First-principles data

triclinic PbB₂ZrS₃O₃ (P1, No. 1) was studied in TASK (remark: doubtful), where its hole eff. mass (directional harmonic avg.) equals 2.725 m₀.

monoclinic CaAsN (P2₁/m, No. 11) was studied in PBEsol, where its lowest zone-centre optic mode frequency (negative when imaginary) equals 83.04 cm⁻¹.

Within r2SCAN, tetragonal AgIrZn₂ (I4̄m2, No. 119) (cell parameters taken from MgIrZn₂) is found to have a (ρλ)_ab of 12.52 10⁻¹⁶ Ω m² and a ρλ figure of merit for c-axis transport of 7.836 10⁻¹⁶ Ω m².

Within r2SCAN, orthorhombic Y₂Pd₂Ge (Immm, No. 71) is found to have a DOS near E_F (about ±0.2 eV) of 0.549 states/eV per atom, a polarization-averaged intraband plasma energy of 3.473 eV and a direction-averaged ρλ of 19.31 10⁻¹⁶ Ω m².

orthorhombic Zr₂TiPd₃Zn₆ (Imm2, No. 44) was studied in WC, where its DOS near E_F (about ±0.4 eV) equals 0.442 states/eV per atom and its ΔH_mix relative to TiPdZn₂ (F4̄3m) and ZrPdZn₂ (F4̄3m) equals 1.942 meV/atom.

Within r2SCAN, tetragonal Hg₄Cu₄As₃P (I4mm, No. 107) is found to have a formation energy per atom of 0.15 eV atom⁻¹.

Within PBEsol, orthorhombic Al₂S₃ (Imm2, No. 44) is found to have a Debye temperature from elastic constants of 362.0 K.

Within r2SCAN, cubic Hf₂CoCu (Fm3̄m, No. 225) is found to have a DOS near E_F (about ±0.2 eV) of 0.785 states/eV per atom and a ⟨v_F⟩ of 3.258 10⁵ m/s.

Within vdW-DF3-opt1, B2Al4AsSb5 (P3m1) (+6.75% shear strain between [0001] and [1-100]) is found to have a lowest zone-centre optic mode frequency (negative when imaginary) of 29.94 cm⁻¹.

orthorhombic CsRb₃TeHI (Imm2, No. 44) (shear strain of +3% between the [100] and [010] directions) was studied in r2SCAN, where its mean NN distance equals 3.208 Å, its shortest Te nearest-neighbour distance equals 3.608 Å and its distance from Te to its farthest first-shell neighbor equals 4.047 Å.

AcInSe2 (R-3m) was studied in r2SCAN, where its volume per atom equals 34.3 A^3/atom.

tetragonal TaSiP (P4/nmm, No. 129) was studied in PBEsol, where its C33 equals 432.8 GPa, its C44 equals 79.85 GPa, its polarization-averaged intraband plasma energy equals 2.672 eV, its ħω_p,ab equals 2.575 eV, its c-axis Drude plasma frequency equals 2.857 eV and its direction-averaged ρλ equals 33.04 10⁻¹⁶ Ω m².

tetragonal CdHfZn (I4mm, No. 107) was studied in PBEsol (remark: without LO-TO splitting), where its top zone-centre optical mode equals 176 cm⁻¹.

tetragonal CuAuHgSiSe₄ (I4̄, No. 82) was studied in HISS, where its volume per atom equals 23.7 A^3/atom.

orthorhombic ZrTiW (Imma, No. 74) was studied in PET-OMat-S (machine-learned potential), where its lowest zone-centre optic mode frequency (negative when imaginary) equals 85.73 cm⁻¹.

KBrF2 (P63/mmc) was studied in PET-MAD-S 1.6 (machine-learned potential) (remark: without LO-TO splitting), where its top zone-centre optical mode equals 490 cm⁻¹.

tetragonal Ti₂MoCN₂ (I4/mmm, No. 139) was studied in LDA, where its volume per atom equals 9.4 A^3/atom.

trigonal Hf₃S₄Te₂ (P3̄m1, No. 164) was studied in rVV10, where its a equals 3.769 Å, its lattice parameter c equals 18.63 Å, its density ρ equals 6.658 g/cm3 and its mean NN distance equals 2.647 Å.

Within LDA, trigonal Ge₂In₂STe₄ (P3̄m1, No. 164) is found to have a DOS near E_F (about ±0.2 eV) of 0.249 states/eV per atom.

Ca2CO4 (Pnma) (on the lattice of Ca2SiO4) was studied in optB88-vdW, where its calculated lowest direct bandgap equals 3.347 eV.

rhombohedral Ca₃Lu₄O₉ (R32, No. 155) was studied in PBEsol, where its calculated lowest direct bandgap equals 3.341 eV.

Within PBEsol, rhombohedral TlAsTe₂ (R3m, No. 160) is found to have a C44 of 23.72 GPa, a ν_H of 0.284, a polycrystalline P-wave velocity of 2.946 km s⁻¹, a transverse wave speed c_T in a polycrystalline solid of 1.618 km s⁻¹ and a Debye temperature from elastic constants of 173.6 K.

La2AuSb (P4/mmm) was studied in PBEsol, where its calculated E_gap equals 0.00 eV.

Within r2SCAN, BaPtAlIn (Cm) is found to have an a of 7.770 Å, a length of lattice vector b of 4.490 Å, a lattice parameter c of 6.677 Å, a density ρ of 7.333 g/cm3, a mean NN distance of 2.897 Å and an average distance from Al to its 6 nearest neighbors of 2.723 Å.

Mg2Cd2Zn2Se3S3 (P1) was studied in HSE06, where its bulk elastic modulus equals 58 GPa.

Within GAM, monoclinic Pd₃PtGe₄ (Pm, No. 6) is found to have a DOS near E_F (about ±0.2 eV) of 0.264 states/eV per atom.

Within HSE06, monoclinic NaAlSe₂ (C2/c, No. 15) is found to have an a of 8.751 Å, a length of lattice vector b of 9.353 Å, a lattice parameter c of 6.229 Å, a density ρ of 3.370 g/cm3, a mean NN distance of 2.536 Å and a conventional-cell β of 126.5 °.

Within MS0, tetragonal Zr₂NbC₃ (I4/mmm, No. 139) is found to have a formation energy per atom of -0.76 eV atom⁻¹.

zinc blende CoN (under uniaxial strain of -1.5% in the [110] direction) was studied in HSE06, where its volume per atom equals 9.2 A^3/atom.

FeSi2 (P4/mmm) was studied in SevenNet-l3i5 (machine-learned potential), where its volume per atom equals 12.5 A^3/atom. Experiment gives it a volume of 12.88 Å³/atom (diffraction).

Within r2SCAN, cubic MgCuPtAl (F4̄3m, No. 216) is found to have a formation energy per atom of -0.64 eV atom⁻¹.

Within r2SCAN, tetragonal TaNi₆Sn (P4/mmm, No. 123) (biaxially strained by -2% in the (110) plane) (remark: without LO-TO splitting) is found to have a top zone-centre optical mode of 278 cm⁻¹.